Computed values

- SnHf5N8 (R-3m): DFT-PBE calculated band gap 1.48 eV
- cubic double perovskite TaBiBa2O6, uniaxial strain ∥ [001]: +1.5%, transverse dimensions constant: DFT-PBE average nearest-neighbor distance 2.254 Å, shortest Bi–neighbor distance in the first coordination shell 2.335 Å, distance from Bi to its farthest first-shell neighbor 2.380 Å
- B20 RuGe (P2_13, #198), pressure: 6 GPa: DFT-PBE (remark: doubtful: the gap is so narrow that the bands may be crossed or inverted) calculated band gap 0.14 eV; vs measured: RuGe (B20 cubic, P213) at ambient pressure: band gap = 0.15 eV (ceramic, electrical resistivity)
- RbNbS3 (Amm2): DFT-PBEsol (remark: doubtful) Hill-averaged shear modulus GH 18.14 GPa, Hill-averaged Young's modulus 47.67 GPa, ν_VRH 0.314, polycrystalline P-wave velocity 4.157 km/s, aggregate shear-wave velocity VS 2.164 km/s, θD from the mean sound velocity 251.5 K